| compound | space group | system | theory | remark | result | experimental value |
|---|---|---|---|---|---|---|
| MgSnGe2Sb4 | Cm, No. 8 | -1.5% uniaxial strain along [010] | r²SCAN | - | longest distance from Mg to its first shell of neighbours 3.448 Å; mean transverse strain 0.214 % | - |
| delafossite copper scandium oxide | R-3m, No. 166 | - | GGA-PBE | - | density 4.452 g/cm³; mean distance to the nearest neighbour 1.917 Å; lattice constant a 3.249 Å; lattice constant c 17.20 Å; mean distance from the Sc site to its 6 nearest neighbours 2.136 Å | a = 3.22, c = 17.1 Å (3-layer polytype, powder) |
| Ba3SrSi8 | R32, No. 155 | - | PET-OMat-S (machine-learned potential) | - | bulk modulus 51 GPa | - |
| HfZrS4 | - | sheet, +2% uniaxial strain in its plane, at right angles to a shortest lattice vector | optB88-vdW | - | ionization potential 6.7 eV | - |
| Sc2AlBN4 | Pm | - | GGA-PBEsol | - | volume 10 Å³ per atom | - |
| In6TeSSe4 | - | sheet, +3.2% uniaxial strain in its plane, at right angles to a shortest lattice vector | GGA-PBE | doubtful | electron affinity 4.6 eV | - |
| LiDy4MnCd2 | R-3m, No. 166 | - | SevenNet-l3i5 (machine-learned potential) | - | volume 26 Å³ per atom | - |
| ZrGe2SiO8 | P3 | - | GGA-PBEsol | - | calculated smallest direct gap 4.369 eV | - |
| HfZr2Se6 | - | 2D sheet | DFT-LDA | - | calculated smallest direct gap 1.083 eV | - |
| HfSeTe | - | 2D sheet | HSE | - | calculated smallest direct gap 1.259 eV | - |
| TiMoS3Se | P3m1 | - | PET-OMAD-S (machine-learned potential) | doubtful: it includes the strain energy of another functional's geometry | formation energy -1.0 eV per atom | - |
| SnSiO4 | Cmmm, No. 65 | - | r²SCAN | - | calculated smallest direct gap 2.986 eV | - |
| ZrW2Mo | P2/m, No. 10 | +4.5% shear strain between [001] and [010] | PW91 | - | calculated band gap 0.0 eV | - |
| TiNbAl6 | Cmmm, No. 65 | - | SCAN | - | volume 16 Å³ per atom | - |
| Ho3PtNi2Si3 | P-62m, No. 189 | - | GGA-PBE | - | lattice constant a 6.861 Å; lattice constant c 3.821 Å | - |
| Sn3SiO8 | R-3 | - | PBE0 | - | calculated smallest direct gap 3.792 eV | - |
| TlSbPBr | R3m, No. 160 | +1.6% biaxial strain in the (0001) plane | r²SCAN | - | density of states within about 0.2 eV of the Fermi level 0.074 states/eV per atom | - |
| CrH2 | Fm-3m | - | GGA-PBE | not the ground state | density 5.159 g/cm³; mean distance to the nearest neighbour 1.781 Å; lattice constant a 4.112 Å; mean distance from the Cr site to its 8 nearest neighbours 1.781 Å | - |
| Rb2ClI | R-3m, No. 166 | - | r²SCAN | - | calculated band gap 4.3 eV | - |
| R8 Ge | R-3 | +0.8% biaxial strain in the (0001) plane | GGA-PBE | - | lattice constant a 10.10 Å; lattice constant c 5.941 Å; density 5.520 g/cm³; mean distance to the nearest neighbour 2.517 Å; shortest distance from Ge to its first shell of neighbours 2.509 Å; longest distance from Ge to its first shell of neighbours 2.567 Å | unstrained Ge (Fd-3m): density 5.323 g/cm³ (at STP) |
| CuTaS3 | Pnma | -1.5% uniaxial strain along [001] | GGA-PBEsol | - | mean electron effective mass 0.81 electron masses | - |
| HfSn4S8Se2 | P3m1 | - | PBE+D3(BJ) | - | formation energy -0.7 eV per atom | - |
| NiPdGeSi | Pm, No. 6 | -2% biaxial strain in the (100) plane | GGA-PBEsol | - | volume 14 Å³ per atom | - |
| PtPdSi2 | Pmn21 | -1% biaxial strain in the (010) plane | PET-OMAD-S (machine-learned potential) | - | energy relative to the unstrained cell 1.927 meV/atom; mean in-plane stress, positive in tension -2.306 GPa | - |